First-principles data

Task: estimate the r²SCAN result for LaRh2PtB (P4/mmm).
Answer: cell length a 4.319 Å, c 4.254 Å, density ρ 11.52 g/cm³, mean nearest-neighbour (NN) spacing 2.321 Å and average distance d_avg from Pt to the 2 nearest atoms 2.127 Å

Q: What does revTPSS give for Ag7In (Fm-3m)?
A: The density of states N(E) averaged over approximately E_F ± 0.2 eV is 0.203 states/eV per atom.

Q: What does BLYP give for AgHg2GaSe2S2 (Fmm2)?
A: The calculated band gap is 0.0 eV.

Task: estimate the GW (G₀W₀@r2SCAN) result for thiogallate-type CdAl2Se4 (fixed MgAl2Se4 cell).
Answer: calculated E_g (direct) 3.637 eV
In the lab, unstrained CdAl2Se4 (I-4) shows a band gap of 3.08 eV (13 K, optical energy gap).

Q: What does r²SCAN give for LaCO3F (P-62m) (sheared by +3.6% between the [0001] and [11-20] axes)?
A: The E_strain is 1.882 meV atom⁻¹ and the shear component of the stress tensor is 1.337 GPa.

Task: estimate the HSE06 result for Li4CuNBrCl (Imm2).
Answer: average distance d_avg from Cl to the 6 nearest atoms 2.590 Å

Q: What does HSE06+D3(BJ) give for ZrTi2S2Se4 (P3m1) (remark: without LO-TO splitting)?
A: The ω_max(Γ) is 373 cm^-1.

Task: estimate the HSE06 result for Li2PbGeTeS2Se (Cm).
Answer: average distance d_avg from S to the 3 nearest atoms 2.437 Å and average distance d_avg from Te to the 3 nearest atoms 2.709 Å

Q: What does r2SCAN+SOC give for CaAlIn (I4/mmm)?
A: The mean atomic volume is 25 Å^3/atom.

Q: What does LDA+SOC give for BaAg2GaGe (I-4m2) (remark: doubtful: it includes the strain energy of another functional's geometry)?
A: The formation enthalpy is -0.3 eV per atom.

Task: estimate the SOGGA result for B2NP (R3m).
Answer: density of states N(E) averaged over approximately E_F ± 0.2 eV 0.036 states/eV per atom

Q: What does r²SCAN give for GaB4P4Sb (I-4) (remark: without LO-TO splitting)?
A: The ω_max(Γ) is 736 cm^-1.

Q: What does rev-vdW-DF2 give for PbTe (P63/mmc) ((11-20) biaxial strain, ε_∥ = +2.4%, ε_⊥ = 0) (remark: without LO-TO splitting)?
A: The ω_max(Γ) is 96 cm^-1.
In the lab, unstrained PbTe (rocksalt, Fm-3m) shows a highest zone-centre phonon of 31.46 cm⁻¹ (296 K, inelastic neutron scattering).

Task: estimate the HSE06 result for Hf2GeN4 (I-42d) (+1.2% uniaxial strain parallel to [001]).
Answer: mean atomic volume 13 Å^3/atom

Task: estimate the r²SCAN result for ZrAuAl (P63/mmc).
Answer: formation enthalpy -0.7 eV per atom

Task: estimate the r²SCAN result for MoPt2Al (P4/mmm).
Answer: wavenumber of the lowest-lying optical phonon at the Brillouin zone centre (negative if imaginary) 80.07 cm^-1

Q: What does SevenNet-0 (machine-learned potential) give for Ba2Ag5SbSe5S (Cm)?
A: The wavenumber of the lowest-lying optical phonon at the Brillouin zone centre (negative if imaginary) is -105.8 cm^-1.

Task: estimate the optB88-vdW result for Rh2Cu3 (I4/mmm).
Answer: calculated band gap 0.0 eV

Task: estimate the vdW-DF-cx+SOC result for TiMoS3Se (Cm).
Answer: density of states N(E) averaged over approximately E_F ± 0.2 eV 0.580 states/eV per atom

Q: What does MACE-MPA-0 (machine-learned potential) give for NaCdIrH6 (F-43m)?
A: The formation enthalpy is -0.3 eV per atom.

Q: What does PET-OMat-S (machine-learned potential) give for Ga3AlN3Sb (Cm) (-2.4% equibiaxial strain in (001)) (remark: without LO-TO splitting)?
A: The ω_max(Γ) is 574 cm^-1.

Q: What does EAM (force field) give for MoCuAl4 (P4/mmm) (remark: doubtful: it relaxed to a cell whose proportions differ from the given one's by over 8%)?
A: The mean atomic volume is 19 Å^3/atom.

Q: What does HSE06 give for MgAuGa (F-43m)?
A: The formation enthalpy is -0.4 eV per atom.

Task: estimate the PBEsol result for TaSnSi2CGe3 (Cm).
Answer: bulk modulus 80 GPa

Task: estimate the PBEsol+DMFT result for VNb (P4/nmm).
Answer: max. long-lived d moment (PM state) 0.405 Bohr magnetons, largest instantaneous d-shell moment m_inst 1.926 Bohr magnetons and mass enhancement factor 1.295

Q: What does LDA give for Be2PN3 (Cmc21) (+1.5% uniaxial strain parallel to [001])?
A: The calculated E_g (direct) is 5.286 eV.

Q: What does PBEsol give for CsH2N (Cm) (remark: without LO-TO splitting)?
A: The ω_max(Γ) is 3358 cm^-1.

Q: What does PBEsol give for PbBiVO5 (P-1) (-1% uniaxial strain parallel to [001])?
A: The wavenumber of the lowest-lying optical phonon at the Brillouin zone centre (negative if imaginary) is 44.04 cm^-1, the ε_∞ (isotropic average) is 5.361 and the mean long-wavelength refractive index is 2.315.

Q: What does rVV10 give for Te4Sb3AsCl4 (Cm) (-3% biaxial strain in the (001) plane, other dimensions held)?
A: The calculated band gap is 0.6 eV.

Q: What does PET-OMat-S (machine-learned potential) give for PbSn3Te4 (Cmmm)?
A: The wavenumber of the lowest-lying optical phonon at the Brillouin zone centre (negative if imaginary) is -35.44 cm^-1.

Task: estimate the TASK result for Ca6ZrSe8 (Fm-3m) (-2.25% equibiaxial strain in (001)).
Answer: calculated band gap 2.7 eV

Task: estimate the r2SCAN+D3(BJ) result for HfV2C2 (Immm).
Answer: mean atomic volume 12 Å^3/atom